In experiments on GaAs (F-43m), the volume is 22.59 Å³/atom (diffraction). zinc-blende GaAs (F-43m, cubic) was studied in MACE-MPA-0 (machine-learned potential), where its atomic volume equals 23.6 Å3/atom.

Within PBE, TaNbO4 (P21/c) (-1% biaxial strain in the (010) plane) is found to have an atomic volume of 11.9 Å3/atom.

Within GW (G0W0 from PBE), GaY3N4 (P3m1, trigonal) is found to have a calculated direct band gap of 1.834 eV.

InGa2N3 (R3) (-1.2% biaxial strain in the (0001) plane) was studied in PBE, where its strain perpendicular to the (0001) plane equals 0.662 %.

NaSrIn3P4 (P-43m, cubic) was studied in PBE, where its atomic volume equals 28.4 Å3/atom.

A free-standing 2D crystal of ordered Sn0.5Ge0.5O (uniaxially strained by +2.4% along a shortest lattice vector) was studied in r²SCAN, where its electron affinity χ equals 2.44 eV.

When HfCl4 (P2/c) is measured, a = 6.327, b = 7.377, c = 6.2 Å (diffraction, on the paper's own axes) and the density is 3.9 g/cm³. Within PBE+D3(BJ), HfCl4 (P2/c, monoclinic) is found to have a lattice constant a of 6.310 Å, a lattice constant b of 7.386 Å, a unit-cell parameter c of 6.176 Å, a calculated density of 3.900 g/cm^3, a mean nearest-neighbour distance of 2.376 Å and an angle between the a and c axes of the conventional cell of 108.6 degrees.

Within r²SCAN, YbZrWO6 (P4mm, tetragonal) is found to have a calculated energy band gap of 0.00 eV.

In experiments on LuPd3 (Pm-3m), the volume is 16.35 Å³/atom (diffraction). LuPd3 (Pm-3m) was studied in SevenNet-0 (machine-learned potential), where its atomic volume equals 17.1 Å3/atom.

Within SevenNet-0+D3(BJ) (machine-learned potential), Cu2CdSnO4 (C2/m) (-3.6% biaxial strain in the (100) plane, other dimensions held) is found to have a strain energy per atom of 26.41 meV atom⁻¹ and a direction-averaged in-plane stress σ_ip (positive for tension) of -9.027 GPa.

BaZrNi8Sn2 (Cmmm) (-2.25% uniaxial strain along [100]) was studied in PBEsol, where its density of electronic states g(E) within roughly 0.4 eV on either side of the Fermi level equals 0.966 states/eV per atom.

Within PET-OMat-S (machine-learned potential), In2MoO6 (P-31m, trigonal) is found to have a bulk modulus of 176 GPa.

As measured, ScPd3 (Pm-3m) has a volume of 15.50 Å³/atom (diffraction). AuCu3-type ScPd3 was studied in PET-MAD-S 1.6 (machine-learned potential), where its atomic volume equals 15.7 Å3/atom.

ThCo2Ge2 (P4/nmm, tetragonal) (FM spin arrangement) was studied in PBEsol, where its ΔE_f equals -0.67 eV per atom.

Within PBEsol, In3As2Sb (P3m1, trigonal) (-1.5% strain applied along the [11-20] axis) is found to have an atomic volume of 30.2 Å3/atom.

In the lab, unstrained FeNi (P4/mmm) shows a volume of 11.49 Å³/atom (diffraction). Within PBEsol, L10 FeNi (P4/mmm, tetragonal) (-2% strain applied along the [110] axis) is found to have an atomic volume of 10.7 Å3/atom.

Measurements on Y2Mn2O7 (Fd-3m) find a saturation moment per atom of 0.4818 μB (powder, 5 K, magnetization versus field). Y2Mn2O7 (Fd-3m, cubic) (ferromagnetic (001) sheets with alternating magnetization) was studied in PBE+U, where its net spin moment equals 0.00 μ_B/atom.

Within PBEsol, Ti2VMn2Zn3 (Amm2, orthorhombic) (+3% (001) biaxial strain) (remark: doubtful) is found to have a density of electronic states g(E) within roughly 0.2 eV on either side of the Fermi level of 0.727 states/eV per atom, a spin polarisation of the electronic states near the Fermi level of 23.63 %, a largest single-site spin moment (m_max) of 2.366 μ_B, a strain energy per atom of 6.397 meV atom⁻¹ and a direction-averaged in-plane stress σ_ip (positive for tension) of 2.738 GPa.

Within r²SCAN, ThCN (C2/m) is found to have a ΔE_f of -1.18 eV per atom.

MgZn2O3 (Cc, monoclinic) (-4.5% strain applied along the [001] axis) was studied in PBEsol, where its distance from Zn to its farthest first-shell neighbor equals 1.994 Å and its average lateral strain equals 1.561 %.

Within PBE+D3(BJ), ordered PtS0.5SeTe0.5 (Pm, monoclinic) (ε_biax = -3.6% in the (100) plane, all other strains zero) is found to have a mean nearest-neighbour distance of 2.459 Å, a min. Pt–1NN distance of 2.369 Å and a distance from Pt to its farthest first-shell neighbor of 2.626 Å.

Experiment gives unstrained Co9S8 (Fm-3m) a band gap of 0 eV (metallic, no gap). cobalt pentlandite (Co9S8) (+1.5% (110) biaxial strain) was studied in WC, where its calculated energy band gap equals 0.00 eV.

Within PBE, Ba3Ti3O8 (C2/m, monoclinic) (+2% strain applied along the [100] axis) is found to have an atomic volume of 14.6 Å3/atom.

ordered Sb2Se0.75Te0.25 (P3m1, trigonal) was studied in r²SCAN (remark: doubtful: it includes the strain energy of another functional's geometry), where its ΔE_f equals -0.08 eV per atom.

In experiments on SiO2 (P42/mnm), the optical gap is 8.75 eV (single crystal, 290 K, optical absorption threshold). fluorite-type SiO2 (Fm-3m) was studied in PBE, where its calculated direct band gap equals 2.052 eV.

rhombohedral GeTe was studied in PET-MAD-S 1.6 (machine-learned potential), where its minimum optical phonon frequency ω_min at the Γ point (imaginary modes negative) equals 111.2 cm-1.

HgLi3 (I4/mmm) was studied in PBE, where its calculated energy band gap equals 0.00 eV.

Within PBE, Sc2InN3 (I4/mmm, tetragonal) is found to have an atomic volume of 12.1 Å3/atom.

Within optB88-vdW, Ga3B3N4Sb2 (P3m1, trigonal) (remark: doubtful: it includes the strain energy of another functional's geometry) is found to have a ΔE_f of 0.25 eV per atom.

ordered Mg0.5Zn0.25Cd0.25O (P-4m2, tetragonal) (-2% strain applied along the [110] axis) was studied in PBEsol, where its average lateral strain equals 0.883 %.

LaCdGe (P-6m2, hexagonal) was studied in PET-OMat-S (machine-learned potential), where its minimum optical phonon frequency ω_min at the Γ point (imaginary modes negative) equals -43.90 cm-1.

Within B3LYP, AuGaF4 (Cmmm) is found to have a calculated energy band gap of 2.11 eV.